r2SCAN predicts that Y4SbBi3 (P2/c) (remark: doubtful) has an average DOS within approximately ±0.4 eV of the Fermi level of 0.115 states/eV per atom. optB86b-vdW predicts that Co₂VSi₂ (I4/mmm) has an average DOS within approximately ±0.4 eV of the Fermi level of 0.854 states/eV per atom. BEEF-vdW predicts that AgZn₂Ga (P4/mmm) (remark: doubtful: the k-mesh, or the interpolation on it, may be too coarse) has an average DOS within approximately ±0.4 eV of the Fermi level of 0.276 states/eV per atom. mBEEF predicts that Ba₂Au₄ZnGe₃ (P4̄m2) has an average DOS within approximately ±0.4 eV of the Fermi level of 0.410 states/eV per atom. r2SCAN predicts that Sc₃Hf₂N₄ (C2/m) has an average DOS within approximately ±0.4 eV of the Fermi level of 0.330 states/eV per atom. PBEsol predicts that a neutral niobium vacancy defect (next to 7 Al, 5 Co and 4 Nb) in NbCoAl (Amm2) (36-site supercell) has an average DOS within approximately ±0.4 eV of the Fermi level of 0.942 states/eV per atom. HSE06 predicts that germanium on the aluminum site in Ca₅Ag₂Al (Fmmm) (1 out of 4) has an average DOS within approximately ±0.4 eV of the Fermi level of 0.535 states/eV per atom. PBEsol predicts that Sn substituting for Bi in MgCu4Bi (F-43m) (25% Sn) has an average DOS within approximately ±0.4 eV of the Fermi level of 0.296 states/eV per atom. In experiments on MnCoGe (P63/mmc), the ordered moment is 2.4 μB (hexagonal Ni2In-type, for Mn, NMR). r2SCAN+rVV10 gives hexagonal MnCoGe an average DOS within approximately ±0.4 eV of the Fermi level of 0.468 states/eV per atom, a spin polarization ratio near the Fermi energy of -7.99 % and a largest local magnetic moment (spin contribution) of 3.654 μ_B. HSE06 gives a neutral lanthanum vacancy defect in LaPtAs (P6₃/mmc) (24-site supercell) an average DOS within approximately ±0.4 eV of the Fermi level of 0.278 states/eV per atom. HSE06 predicts that La₂Pd₆BSn (C2/m) has an average DOS within approximately ±0.4 eV of the Fermi level of 0.410 states/eV per atom. PBEsol predicts that niobium on the titanium site (15-fold site) in Mn5Si3-type Ti₅Si₃ (10% Nb-doped) has an average DOS within approximately ±0.4 eV of the Fermi level of 0.763 states/eV per atom.